First-principles data

Q: What does HSE06 give for rhombohedral Tl3SbSe3 in R3m (using the Tl3AsSe3 cell parameters)?
A: The calculated band gap is 1.0 eV.

Task: estimate the HSE06 result for trigonal Al2PSb in P3m1 ((0001) plane strained biaxially by +2%).
Answer: volume 25 Å³/atom

Task: estimate the LDA result for tetragonal CuSrH4 in I4/mcm (remark: doubtful: it includes the strain energy of another functional's geometry).
Answer: formation energy -0.2 eV/atom

Q: What does HSE06 give for orthorhombic VTa5 in Cmmm ((010) plane strained biaxially by +1.5%) (remark: without LO-TO splitting)?
A: The highest zone-center phonon is 230 cm-1.

Task: estimate the PET-OMAD-S (machine-learned potential) result for RbLiWO4 in I-4 (-2.4% uniaxial strain along [001]) (remark: without LO-TO splitting).
Answer: highest zone-center phonon 938 cm-1

Task: estimate the r2SCAN result for PdGaO2 in R-3m.
Answer: resistivity times mean free path, ρλ (along c) 326.4 10⁻¹⁶ Ω m²

Task: estimate the rVV10 result for monoclinic TiHfSe4 in C2/m.
Answer: density of states within about 0.4 eV of the Fermi level 0.307 states/eV per atom and highest zone-centre vibration of the computed cell 269.0 cm⁻¹

Task: estimate the MACE-MPA-0 (machine-learned potential) result for InGa3P3Sb in Pm (+6.75% shear strain between [010] and [100]).
Answer: energy relative to the unstrained cell 11.21 meV/atom and shear stress 2.155 GPa

Q: What does PET-OMat-S (machine-learned potential) give for tetragonal GaPt2Ti2Sb in I-42d?
A: The formation energy is -0.8 eV/atom.

Q: What does HSE06 give for tetragonal Ga2CoRu in P4/mmm?
A: The volume is 13 Å³/atom.

Task: estimate the PET-OMat-S (machine-learned potential) result for trigonal Al6P2AsSb3 in P3m1.
Answer: volume 26 Å³/atom

Task: estimate the r2SCAN result for orthorhombic Bi2GeO5 in Cmc21 ((001) plane strained biaxially by +2%).
Answer: volume 15 Å³/atom
Experimentally, unstrained Bi2GeO5 (Cmc21) has a volume of 14.46 Å³/atom (diffraction).

Task: estimate the r2SCAN result for monoclinic VCsS2 in C2/c.
Answer: magnetic moment 0.5 μB/atom

Task: estimate the r2SCAN result for monoclinic Tl3SbS3 in Cm.
Answer: formation energy -0.1 eV/atom

Task: estimate the MS2 result for half-Heusler SnAuMg.
Answer: formation energy -0.5 eV/atom

Task: estimate the PBEsol result for hexagonal Pd5Ru in P-62m.
Answer: volume 14 Å³/atom